First-principles data

Cr2Al4O9 (space group Pbam, orthorhombic)
functional: PBE+U
magnetization M: 0.4 μB/atom

MoWO5 (space group Amm2, orthorhombic)
functional: GGA-PBE
magnetization M: 0.1 μB/atom

WVO4 (space group Cmmm), -0.5% biaxial strain in the (010) plane
functional: GGA-PBE
magnetization M: 0.4 μB/atom

LaMn2Ge2 (space group I4/mmm)
functional: GGA-PBE
magnetization M: 0.8 μB/atom
experiment: net moment 0.624 μB/atom (roughly, the net moment of a noncollinear order, at 10 K, by SQUID magnetometry, on a single crystal)